First-principles data

Formula, Symmetry, Case, Method, Volume [Å³/atom], experimental value
TiNbCN, P-3m1, -, PET-MAD-S 1.6 (machine-learned potential), 10.8, -
β-V2O5, -, +1.2% isotropic strain within the (001) plane, HSE06+D3(BJ), 11.2, "unstrained V2O5 (Pmmn): volume = 12.80 Å³/atom (292 K, diffraction)"
LaNi2P2, I4/mmm, +2% isotropic strain within the (001) plane, r²SCAN+SOC, 15.7, unstrained LaNi2P2 (I4/mmm): volume = 15.47 Å³/atom (diffraction)
HfPb2O6, P-31m, -, GGA-PBEsol, 13.2, -
1T-VSe2, P-3m1, -, rVV10, 20.8, -
Cd3Se2Te, P3m1, -, PBEsol+D3, 29.4, -
wurtzite GaN, P6_3mc, -, DFT-LDA, 11.5, volume = 11.52 Å³/atom (diffraction)
BaCaAg2Sn2, Imm2, -1.5% isotropic strain within the (100) plane, GGA-PBEsol, 25.9, -
PdGe, R-3m, -, AM05, 17.1, PdGe (Pnma): volume = 15.75 Å³/atom (diffraction)
GeSb2Te4, R3m, +2% biaxial strain in the (0001) plane, DFT-LDA, 31.0, -
Ta4W, R-3m, under uniaxial strain of -4.5% in the [11-20] direction, EAM (force field), 17.3, -
Be2Zn3SSe4, R3m, pressure: 4 GPa, HSE, 19.1, -
Ti5Co, Cmmm, -, MACE-MPA-0 (machine-learned potential), 15.5, -
Nb3Se2Te4, P3m1, -, r²SCAN+rVV10, 26.3, -
SrPt2Cd3, P6/mmm, -, r²SCAN, 22.0, -
InAl3P2Sb2, Amm2, -, r²SCAN0, 25.5, -
PoSe2, C2/m, -, vdW-DF, 34.4, -
CuSnAsSe, R3m, -, GGA-PBEsol, 23.9, -
Cu2ZrS3, C2/m, -, r²SCAN, 18.8, -
Al2Sn2Se3S, Fmm2, under uniaxial strain of -4.5% in the [010] direction, HSE, 25.4, -
Ca2Pt5AuAl4, Cmmm, under uniaxial strain of +1.5% in the [001] direction, r²SCAN, 18.0, -
CuAuMg6Zn4, Imm2, -, HSEsol, 17.0, -
Ru7Rh, Fm-3m, -, GGA-PBEsol, 13.4, -
CaI2, P-62m, -, GGA-PBEsol, 33.1, -